## trigonal Al4TeSe2S (P3m1)
PBE+D3(BJ) results
remark: without LO-TO splitting
maximum zone-center phonon frequency (no LO-TO splitting): 461 cm^-1

## GeSi3 (P3m1), +1% biaxial strain in the (10-10) plane
SevenNet-0 (machine-learned potential) results
remark: without LO-TO splitting
maximum zone-center phonon frequency (no LO-TO splitting): 390 cm^-1
measured: Si0.75Ge0.25 (diamond-type random alloy, Fd-3m): highest zone-centre phonon = 502 cm⁻¹ (film, 300 K, Raman scattering)

## hexagonal LiRh (P-6m2)
SevenNet-l3i5 (machine-learned potential) results
remark: without LO-TO splitting
maximum zone-center phonon frequency (no LO-TO splitting): 335 cm^-1

## hexagonal-diamond Ge, (0001) in-plane biaxial strain of +3.6%, no out-of-plane cell relaxation
DFT (PBEsol) results
remark: without LO-TO splitting
maximum zone-center phonon frequency (no LO-TO splitting): 277 cm^-1
measured: unstrained Ge (4-layer polytype, P63/mmc): highest zone-centre phonon = 299 cm⁻¹ (powder, Raman)

## Ti4CP2 (P-62m)
SevenNet-l3i5 (machine-learned potential) results
remark: without LO-TO splitting
maximum zone-center phonon frequency (no LO-TO splitting): 574 cm^-1

## PtNi2 (P-3m1)
EAM (force field) results
remark: without LO-TO splitting
maximum zone-center phonon frequency (no LO-TO splitting): 281 cm^-1

## tetragonal Y2ScInN4 (I4/mmm)
PET-OMAD-S+D3(BJ) (machine-learned potential) results
remark: without LO-TO splitting
maximum zone-center phonon frequency (no LO-TO splitting): 543 cm^-1

## trigonal In3ScAl2N6 (P31m)
PET-OMat-S (machine-learned potential) results
remark: without LO-TO splitting
maximum zone-center phonon frequency (no LO-TO splitting): 670 cm^-1